Simulation summary

When rhombohedral RbCrF₆ (R3̄) is calculated with r2SCAN+rVV10, the formation energy is -2.74 eV/atom. We ran an optimally tuned hybrid (PBE-based) on monoclinic As₂TeSe₂ (C2/m) and found that its optimally tuned short-range exact-exchange fraction is 19.5 % and its quadratic spread of the Wannier function used to tune the functional is 4.27 Å². When orthorhombic Ag₅In₂(120) (Cccm) is calculated with r²SCAN, the vacuum work function is 4.38 eV. When tetragonal Lu₂OsIn (P4/mmm) is calculated with r2SCAN+rVV10, the incompressibility is 100 GPa. When smirnite (Bi₂O₂(TeO₃)) is calculated with HSE, the calculated Eg is 3.36 eV. In the lab, it shows a band gap of 3.21 eV. We ran GGA-PBEsol on neutral V(Pd) in B2 PdAl and found that its change in total cell magnetization due to one vacancy is 0.00 μB. We ran HSE on Cd2Ge2As3P (C2) and found that its calculated Eg^dir is 0.74 eV. When CsLaCdS3 (Cmcm) is calculated with r2SCAN+rVV10, the hydrogenic donor binding energy is 64.18 meV, the effective Bohr radius of a hydrogenic donor is 11.4 Å and the total (electronic + ionic) dielectric constant ε0 for screening of a point charge is 10.2. We ran r²SCAN on hexagonal Nb₂VAlB₈ (P6/mmm) and found that its density is 5.57 g cm⁻³, its formation energy ΔEcp relative to the most competing phases is 33 meV per atom, its cohesion energy is 6.45 eV/atom and its electronic DOS g(EF) is 0.29 per eV per atom. When Tb2PtZn (P21/m) is calculated with r²SCAN, the shear modulus is 24 GPa and the modulus of elasticity is 65 GPa. When monoclinic MnPtO₄ (P2₁/c) is calculated with r²SCAN, the incompressibility is 237 GPa. When hexagonal Ca₂Ni₁₂As₇ (P6̄) is calculated with r²SCAN, the density is 7.61 g cm⁻³, the formation energy ΔEcp relative to the most competing phases is 9 meV per atom, the cohesion energy is 4.29 eV/atom and the electronic DOS g(EF) is 0.72 per eV per atom. We ran r2SCAN+rVV10 on monoclinic CaGa(HPO₄)(PO₄)·2H₂O(001) (P2₁) and found that its valence band maximum below the vacuum level is 7.41 eV. We ran r²SCAN on the (013) surface of NbNiGe (Pnma) (no spin) and found that its vacuum work function is 4.39 eV. When rhombohedral Co₂Ni₃ (R3̄m) is calculated with r²SCAN, the density is 9.22 g cm⁻³, the formation energy ΔEcp relative to the most competing phases is 26 meV per atom, the cohesion energy is 4.68 eV/atom and the electronic DOS g(EF) is 0.97 per eV per atom. In the lab, Co0.4Ni0.6 (alloy, Fm-3m) shows a density of 9 g/cm³ (film, electrodeposited). When tetragonal Nb₅Se₂ (I4/mmm) is calculated with vdW-DF3-opt2, the density is 7.91 g cm⁻³, the formation energy ΔEcp relative to the most competing phases is 17 meV per atom and the electronic DOS g(EF) is 0.78 per eV per atom.